First-principles data

r2SCAN+rVV10 run on Y3ThBi4 [No. 65] finished: average volume per atom = 31.8 Å3/atom
r2SCAN+rVV10 run on NiZn15Sn16Sb16As16 [No. 1] finished: magnetization M = 0.00 μ_B/atom
r2SCAN meta-GGA run on ErFe6Al6 [No. 71], (010) slab finished: r²SCAN ΔE_ads(F) = -1.933 eV
r2SCAN meta-GGA run on Sb2O3 [No. 227], no spin finished: calculated band gap = 3.67 eV [experiment: Sb2O3 (senarmontite, Fd-3m): band gap 4.2 eV]
r2SCAN meta-GGA run on LaNiAl6 [No. 123], (102) slab, no spin finished: surface energy per unit area = 1.18 J/m²
G0W0 with spin-orbit coupling run on AgHg2BSe4 [No. 121] finished: calculated band gap = 0.72 eV
r2SCAN+rVV10 run on Sc3AsTe2 [C2/m] finished: modulus of rigidity (G) = 46 GPa, Young's modulus E = 115 GPa
r2SCAN+U run on LaSc7Cr8Te8O48 [P-1] finished: average volume per atom = 11.5 Å3/atom
DFT (PBEsol) run on TlBi16Mg7O48 [No. 69] finished: volumetric mass density = 7.93 g cm⁻³, E_compound − E_competing phases = 40 meV atom⁻¹, Fermi-level density of states = 0.03 per eV per atom
a Pourbaix diagram (r2SCAN, with tabulated energies of ions and oxides) run on Cu11In9 [No. 10], pH: 7 finished: ΔG_pbx (pH 7, 0 V) = 0.28 eV per atom, dissolved plus gaseous atom fraction on an O- and H-free basis (pH = 7, E = 0 V) = 0.00 %, V(O-containing solid products)/V(parent) at pH 7, E = 0 V = 1.7
HSE06 hybrid DFT run on In2Se2S [No. 109], carriers: electrons finished: HSE06 conduction-band effective mass in the light-mass direction = 0.25 mₑ, largest principal electron effective mass (HSE06) = 0.25 mₑ, assured HSE06 electron DOS effective mass = 0.25 mₑ, HSE06 Fermi surface complexity factor for electrons = 1, assured electron Fermi-surface complexity factor Nv*K* at the HSE06 level = 1, smallest HSE06 direct gap between the first and second conduction bands near the band edge = 0.92 eV
r2SCAN+U run on Co8(PO4)4BrF3 [No. 1] finished: calculated direct band gap = 3.31 eV, calculated Eg^SOC = 3.30 eV